How well do first-principles methods describe K2Sb2(SO4)F6 (P21/c)?

Density. Calculations give 3.62 g/cm³ with r2SCAN meta-GGA. Measurements give 3.56 g/cm³ (monoclinic, measured density).

Volume. Calculations give 16.26 Å³/atom with r2SCAN meta-GGA. In the lab it is 16.34 Å³/atom (diffraction).